| Compound | Space group | Case | Theory | Remark | Result | lab value |
|---|---|---|---|---|---|---|
| tetragonal Ga2LuLaO6 | I-42m | - | HSE03 | - | calculated smallest valence-to-conduction band gap at the same k-point 5.105 eV | - |
| phenacite-type Ge3N4 | - | -1.5% equibiaxial strain in (0001) | PBE+D3(BJ) | doubtful: it includes the strain energy of another functional's geometry | strain energy 10.01 meV atom⁻¹ | - |
| tetragonal Al3NAs2 | I-4m2 | - | r2SCAN | - | elastic-constant Debye temperature TD 488.0 K | - |
| tetragonal AlGa2P3 | I-4m2 | - | GFN1-xTB (tight binding) | - | GH 37.89 GPa; VRH Young's modulus 96.14 GPa; single-crystal elastic constant C11 126.6 GPa; single-crystal elastic constant C12 29.80 GPa; single-crystal elastic constant C13 51.83 GPa; single-crystal elastic constant C33 103.7 GPa | - |
| trigonal Ga4Se3S | P3m1 | - | rev-vdW-DF2 | - | formation energy from the elements -0.60 eV/atom | - |
| LaAlS3 | I-4m2 | on the lattice of LaAlSe3 | HSE06 | - | calculated smallest valence-to-conduction band gap at the same k-point 0.954 eV | - |
| CuAlTe2 | I-42d | -1.2% uniaxial strain along [110] | SevenNet-l3i5 (machine-learned potential) | - | strain energy 0.755 meV atom⁻¹; uniaxial stress (+ tensile, − compressive) -0.722 GPa | - |
| tetragonal RuTiSr2O6 | P4/mmm | -1.2% equibiaxial strain in (100) | PBEsol | - | density of states within about 0.2 eV of the Fermi energy 0.359 states/eV per atom; spin polarization near the Fermi level 12.19 %; highest spin moment of any atom 0.336 μ_B | - |
| orthorhombic Ag3Co3Fe2 | Pmmm | - | PBE | - | density of states within about 0.2 eV of the Fermi energy 0.824 states/eV per atom; spin polarization near the Fermi level -65.20 %; highest spin moment of any atom 2.953 μ_B | - |
| trigonal CdPb2S3 | P-3m1 | - | LDA | - | hole effective mass (harmonic mean over directions) 0.226 m₀ | - |
| tetragonal NiTaSi2 | P4/mmm | - | WC | - | calculated bandgap energy 0.00 eV | - |
| Hf2Zr2N3 | R3m | -1.5% biaxial strain in the (10-10) plane | PET-OMAD-S (machine-learned potential) | - | strain energy 7.111 meV atom⁻¹; average in-plane normal stress (+ tensile, − compressive) -5.999 GPa | - |
| tetragonal Mg5S4Se | I4/mmm | - | PBE | - | formation energy from the elements -1.44 eV/atom | - |
| trigonal Zn3MgO4 | P3m1 | pressurized to 12 GPa | PBEsol | - | hole effective mass (harmonic mean over directions) 0.746 m₀ | - |
| cubic TiSi | Fm-3m | - | r2SCAN | - | density of states within about 0.2 eV of the Fermi energy 0.244 states/eV per atom; average electron speed at the Fermi level 3.715 10⁵ m/s | - |
| rhombohedral AlGa3Zn2O8 | R-3m | +0.75% equibiaxial strain in (0001) | GLLB-SC | - | calculated smallest valence-to-conduction band gap at the same k-point 5.035 eV | - |
| hexagonal NbSeS | P-6m2 | - | PBE+D3(BJ) | - | mean atomic volume 20.0 Å3/atom | - |
| ZrPI | - | two-dimensional (2D) nanosheet, ε_biax = +1% in plane | HSE06@PBE | doubtful | valence band maximum below the vacuum level 6.87 eV | - |
| orthorhombic GaMn5CrGe | Amm2 | - | MACE-MPA-0 (machine-learned potential) | doubtful: it relaxed to a cell whose proportions differ from the given one's by over 8%; without LO-TO splitting | highest optical phonon frequency at Γ 262 cm^-1 | - |
| trigonal CoMnAsCl | P3m1 | pressurized to 4 GPa | optB86b-vdW | - | density of states within about 0.2 eV of the Fermi energy 0.648 states/eV per atom; average electron speed at the Fermi level 2.281 10⁵ m/s; spin polarization near the Fermi level -22.08 %; highest spin moment of any atom 2.667 μ_B | - |
| orthorhombic NbMg2 | Fddd | - | PET-OMat-S (machine-learned potential) | - | minimum optical phonon frequency ω_min at the Γ point (imaginary modes negative) -108.2 cm^-1 | - |
| hexagonal Nb2Ti7 | P-6m2 | +0.8% axial strain in the [0001] direction | PBE | - | strain averaged over the two transverse directions -0.189 % | - |
| trigonal NbMoN2 | P3m1 | - | MACE-MPA-0 (machine-learned potential) | - | mean atomic volume 12.5 Å3/atom | - |
| tetragonal TaBiBa2O6 | P4/mmm | - | PBE | - | mean atomic volume 16.3 Å3/atom | - |
| Sc5InN6 | Cmmm | -0.75% biaxial strain in the (100) plane | optB88-vdW | doubtful | hole effective mass (harmonic mean over directions) 0.348 m₀ | - |
| cubic C | Fd-3m | - | LDA | - | effective mass of electrons 0.40 m₀ | electron mass 0.386 m_e (diamond, single crystal, conductivity, time-resolved cyclotron resonance) |
| Cs3Sb2I9 | P-3m1 | - | SevenNet-l3i5 (machine-learned potential) | - | mean atomic volume 50.4 Å3/atom | volume 45.73 Å³/atom (diffraction) |
| Si2GeSn | R3m | +2.4% uniaxial strain along [1-100] | GFN1-xTB (tight binding) | without LO-TO splitting | highest optical phonon frequency at Γ 377 cm^-1 | - |
| YN | Fm-3m | on the lattice of ScN | PBE | - | vL (polycrystal) 9.347 km/s; S-wave velocity of the polycrystalline material 5.034 km/s; elastic-constant Debye temperature TD 740.7 K | - |
| trigonal VS2 | P-3m1 | - | PBE | - | density of states within about 0.2 eV of the Fermi energy 0.689 states/eV per atom; average electron speed at the Fermi level 3.389 10⁵ m/s | - |
| orthorhombic Ni6PtFe | Cmcm | - | PBEsol | - | mean atomic volume 11.2 Å3/atom | - |
| cubic CoLi4F7 | F-43m | +1.5% equibiaxial strain in (001) | LDA+U | - | net magnetic moment μ 0.33 μB/atom | - |